DFT results

Compound  Symmetry  Case  Method  Result  experiment
MnC2H3PO6·2H2O  P21/c  -  r²SCAN+U+rVV10  calculated band gap 4.25 eV  -
LuFeB2  Pnma  -  r2SCAN  bulk modulus 153 GPa  -
MnAs (manganese arsenide)  Fm-3m, cubic  -  r2SCAN  bulk modulus 82 GPa  MnAs (P63/mmc): bulk modulus = 28.8 GPa (single crystal, Reuss value from compliances measured by Dörfler and Bärner)
BaPb2TeSe2  P-3m1, trigonal  -  r²SCAN+rVV10  magnetic moment 0.00 μB per atom  -
TlTi6O4N4  P-1  -  r2SCAN  magnetic moment 0.00 μB per atom  -
CsSiF5  P212121  -  r²SCAN+rVV10  density 3.89 g/cm³; cohesive energy 4.89 eV/atom  -
YPd5Si (yttrium palladium silicide)  P4/mmm, tetragonal  -  r2SCAN  shear modulus 60 GPa; Young's modulus 160 GPa  -
TiGe2  Cmcm  -  PBEsol  magnetic moment 0.00 μB per atom  -
ZrBi2 intermetallic  Pnma, orthorhombic  (001) slab  r2SCAN  surface energy 0.68 J/m²  -
Ba2CePtO6 (barium cerium platinum oxide)  Fm-3m, cubic  pH: 7  a Pourbaix diagram (r²SCAN+U, with tabulated energies of ions and oxides)  driving force to decompose in water at pH 7 and 1.23 V 0.25 eV per atom; share of its atoms other than O and H that dissolve or leave as gas at pH 7 and 1.23 V 50 %; volume of the solids with oxygen that it turns into at pH 7 and 1.23 V, over its own 0.5  -
Nb5SbSe3  P42/m  no spin  r²SCAN+rVV10  formation energy -0.71 eV per atom  -
RbClO4  P-3m1, trigonal  -  r²SCAN+rVV10  volume 19.9 Å³ per atom  RbClO4 (Pnma): volume = 16.82 Å³/atom (diffraction)